Within HSE06, Zr5In3 (Cmmm, orthorhombic) is found to have an energy of formation of -0.29 eV per atom.

Measurements on BaPdGe3 (I4mm) at ambient pressure find a = 4.551 Å (single crystal, single-crystal X-ray diffraction). BaPdGe3 (I4mm, tetragonal) (at 2 gigapascals) was studied in r2SCAN, where its lattice constant a equals 4.551 Å, its lattice constant c equals 10.27 Å, its density equals 7.209 g/cm³, its mean distance to the nearest neighbour equals 2.711 Å, its shortest distance from Ba to its first shell of neighbours equals 3.394 Å and its longest distance from Ba to its first shell of neighbours equals 3.639 Å.

Within HSE06, Ag8Al (I4/mmm, tetragonal) (under biaxial strain of -3% in the (110) plane) is found to have a calculated band gap of 0.00 eV.

Ba2SrS3 (Immm, orthorhombic) was studied in MACE-MPA-0 (machine-learned potential), where its lowest optical phonon at the zone centre (negative if imaginary) equals 75.86 cm⁻¹.

Sc2TiRh3 (P4/mmm, tetragonal) was studied in r2SCAN+SOC, where its energy of formation equals -0.98 eV per atom.

Hg2AsI2 (P-1) was studied in DD-PBE0, where its calculated smallest direct gap equals 2.447 eV.

TiTaC (R3m) was studied in PBEsol+DMFT, where its largest lasting moment of a d shell in the paramagnet equals 0.108 μB, its largest instantaneous moment of a d shell equals 1.562 μB and its mass enhancement of the quasiparticles equals 1.069.

Within PBEsol, BaMg2ZnGa (I4mm, tetragonal) is found to have a resistivity at 300 K of 31.0 μΩ cm.

Sr2ZnO3 (Pnma, orthorhombic) (under biaxial strain of +1% in the (100) plane) was studied in PBEsol, where its lowest optical phonon at the zone centre (negative if imaginary) equals 57.00 cm⁻¹, its mean electronic relative permittivity equals 4.167 and its long-wavelength refractive index (mean over directions) equals 2.041.

Within PBEsol, LuScTe (P4/nmm, tetragonal) is found to have a resistivity times mean free path, ρλ (in the basal plane) of 15.45 10⁻¹⁶ Ω m², a resistivity times mean free path, ρλ (along c) of 20.45 10⁻¹⁶ Ω m², a Poisson's ratio (Hill average) of 0.302, a longitudinal speed of sound in a polycrystal of 3.838 km/s, a transverse speed of sound in a polycrystal of 2.044 km/s and an elastic Debye temperature of 238.9 K.

Within MACE-MPA-0 (machine-learned potential), AgSeO3 (P21/m, monoclinic) ((001) in-plane biaxial strain of +4.5%, no out-of-plane cell relaxation) (remark: without LO-TO splitting) is found to have a top optical phonon of 815 cm⁻¹.

Within PET-OMAD-S (machine-learned potential), ordered Ga0.5Al0.5As0.5Sb0.5 (Pmm2, orthorhombic) is found to have a mean lattice thermal conductivity at 300 K of 29.96 W/(m K) and a mean lattice thermal conductivity at 300 K with a single isotope of each element of 30.38 W/(m K).

Y2Pt3PdZn2 (P3m1, trigonal) was studied in r2SCAN, where its resistivity from phonons at 300 K (in the basal plane) equals 13.42 μΩ cm, its resistivity from phonons at 300 K (along c) equals 21.32 μΩ cm, its electron-phonon coupling constant λ equals 0.249 and its electrons' mean free path at 300 K equals 10.98 nm.

FrNiH (Cmcm) was studied in HSE06 (remark: doubtful), where its calculated band gap equals 0.42 eV.

Within r2SCAN+rVV10+SOC, CoSn2 (Fm-3m, cubic) (under biaxial strain of -0.5% in the (001) plane) is found to have a density of states within about 0.2 eV of the Fermi level of 0.531 states/eV per atom, a mean Fermi velocity of 5.978 10⁵ m/s, an energy relative to the unstrained cell of 0.632 meV/atom and a mean in-plane stress, positive in tension of -1.008 GPa.

YRh2Sn (I4/mmm, tetragonal) was studied in HISS, where its volume equals 17.7 Å³ per atom.

When BiF3 (phase not stated) is measured, the formation enthalpy is -900 kJ/mol, or -2.33 eV/atom (298 K). BiF3 (Cmcm, orthorhombic) was studied in PBEsol, where its energy of formation equals -2.43 eV per atom.

AlAgZn (P-6m2, hexagonal) was studied in PET-MAD-S 1.6 (machine-learned potential), where its energy of formation equals 0.09 eV per atom.

Within PBEsol, Li4NCl (R-3m) (+1% biaxial strain in the (0001) plane, other dimensions held) is found to have a mean distance to the nearest neighbour of 2.076 Å, a shortest distance from N to its first shell of neighbours of 1.903 Å and a longest distance from N to its first shell of neighbours of 2.118 Å.

Within PBEsol, YCuOSe (P4/nmm, tetragonal) (remark: without LO-TO splitting) is found to have a top optical phonon of 526 cm⁻¹.

Ag5In (P-6m2, hexagonal) was studied in r2SCAN, where its density of states within about 0.2 eV of the Fermi level equals 0.267 states/eV per atom, its Drude plasma energy (mean over directions) equals 7.799 eV, its Drude plasma energy (in the basal plane) equals 7.764 eV, its Drude plasma energy (along c) equals 7.867 eV, its resistivity times mean free path, ρλ (mean over directions) equals 10.87 10⁻¹⁶ Ω m² and its resistivity times mean free path, ρλ (in the basal plane) equals 10.44 10⁻¹⁶ Ω m².

Within r2SCAN, PtAg3 (Pm-3m, cubic) (remark: without LO-TO splitting) is found to have a top optical phonon of 177 cm⁻¹.

HfWAu8 (Cmmm, orthorhombic) was studied in r2SCAN+rVV10, where its density of states within about 0.2 eV of the Fermi level equals 0.466 states/eV per atom.

Ga6P5As (Pmm2, orthorhombic) was studied in r2SCAN, where its volume equals 20.6 Å³ per atom.

ordered Ba1.5Sr0.5Ag2Se3 (Cm, monoclinic) was studied in HSE06, where its energy of formation equals -1.38 eV per atom.

BaZnSiGe2 (I4mm, tetragonal) was studied in PET-OMat-S (machine-learned potential), where its elastic constant C44 equals 32.11 GPa, its Poisson's ratio (Hill average) equals 0.300, its longitudinal speed of sound in a polycrystal equals 3.959 km/s, its transverse speed of sound in a polycrystal equals 2.115 km/s and its elastic Debye temperature equals 249.5 K.

Cu5As (Cmmm, orthorhombic) was studied in r2SCAN, where its lowest optical phonon at the zone centre (negative if imaginary) equals 101.7 cm⁻¹.

Within HSE06, ordered In0.6Al0.4P0.8Sb0.2 (Imm2, orthorhombic) (+0.8% uniaxial deformation along [100]) is found to have a lowest optical phonon at the zone centre (negative if imaginary) of 47.84 cm⁻¹.

Within MS0, Ti6Nb4CoPd (I4/mmm, tetragonal) is found to have a density of states within about 0.4 eV of the Fermi level of 1.269 states/eV per atom.

Within SCAN, CaSrGaSi (Amm2, orthorhombic) (remark: doubtful: it includes the strain energy of another functional's geometry) is found to have an energy of formation of -0.52 eV per atom.

FeSi (Pm-3m, cubic) (at 3 gigapascals) was studied in LDA, where its volume equals 9.8 Å³ per atom.

When unstrained Al2Se3 (Cc) is measured, the volume is 24.63 Å³/atom (diffraction). Within PBEsol, Al2Se3 (Cc, monoclinic) (under biaxial strain of -2% in the (001) plane) is found to have a volume of 23.7 Å³ per atom.